Simulation summary

formula	space group	system	measured	theory	remark	highest-frequency Γ mode without LO–TO splitting [cm⁻¹]
trigonal Se	P3_221, No. 154	+1.6% biaxial strain in the (0001) plane, other dimensions held	unstrained Se (trigonal, P3121): highest zone-centre phonon 29.5 meV (A1 mode, Raman)	PBE+D3(BJ)	without LO-TO splitting	204
Ge-IV	-	at 1 GPa	Ge (diamond type, Fd-3m) at ambient pressure: highest zone-centre phonon 301 cm⁻¹ (Raman scattering)	Tersoff (force field)	without LO-TO splitting	303
NiCu2Zn	P4/mmm	-	-	SevenNet-l3i5 (machine-learned potential)	without LO-TO splitting	268
rhombohedral LaGaO3	R-3c	-1.2% biaxial strain in the (0001) plane	-	PET-OMAD-S+D3(BJ) (machine-learned potential)	without LO-TO splitting	719
NbS2	-	2D sheet, +6% biaxial strain in its plane	-	DFT-PBEsol	without LO-TO splitting	367
VW2CN2	Cm	-	-	PET-MAD-S 1.6 (machine-learned potential)	without LO-TO splitting	632
zinc-blende GaBi	F-43m, No. 216	-1% biaxial strain in the (110) plane	-	DFT-PBE	without LO-TO splitting	174
InBSb2	R3m	-	-	MACE-MPA-0 (machine-learned potential)	without LO-TO splitting	459
CuFeV4O12	P-1, No. 2	-	-	DFT (LDA)	without LO-TO splitting	967
Cu2AlGaS4	I-4	-2% biaxial strain in the (001) plane	-	DFT-PBE	without LO-TO splitting	429
rock-salt ZnO	Fm-3m	+1% uniaxial strain along [110]	unstrained ZnO (P63mc): highest zone-centre phonon 551.7 cm⁻¹ (single crystal, 10 K, inelastic neutron scattering)	rigid-ion Morse (force field)	without LO-TO splitting	345
InGa3AlP5	R3m	-	-	DFT-PBEsol	without LO-TO splitting	450
TaS2	-	2D sheet	-	PET-MAD-S 1.6 (machine-learned potential)	without LO-TO splitting	367
zinc-blende InP	F-43m	-2% uniaxial strain along [110]	unstrained InP (zinc blende (B3), F-43m): highest zone-centre phonon 306.9 cm⁻¹ (confocal micro-Raman)	Vashishta (force field)	without LO-TO splitting	327
ordered Si0.5Sn0.5	Pmma, No. 51	-	-	DFT-r2SCAN	without LO-TO splitting	405
TiCrCo2Sb2	R3m, No. 160	-	-	SevenNet-0 (machine-learned potential)	without LO-TO splitting	201